DFT results

* Ba₂AlTaO₆ (barium aluminum tantalate) [P4/mmm, no. 123], under +1.8% shear between [100] and [001]: DFT-PBE theoretical bandgap 0.95 eV
* Ca3WO6 [R-3], +2% biaxial strain in the (0001) plane, other dimensions held: DFT-r2SCAN theoretical bandgap 3.67 eV [lab value: unstrained Ca3WO6 (P21/c): band gap 3.6 eV (powder, diffuse reflectance)]
* ZnF₂ (zinc difluoride) [Fm-3m, no. 225]: BLYP theoretical bandgap 3.32 eV [lab value: ZnF2 (P42/mnm): band gap 7.0 eV]
* BiSb (bismuth antimonide) [R3m, no. 160]: DFT-PBE (remark: doubtful: the gap is so narrow that the bands may be crossed or inverted) theoretical bandgap 0.04 eV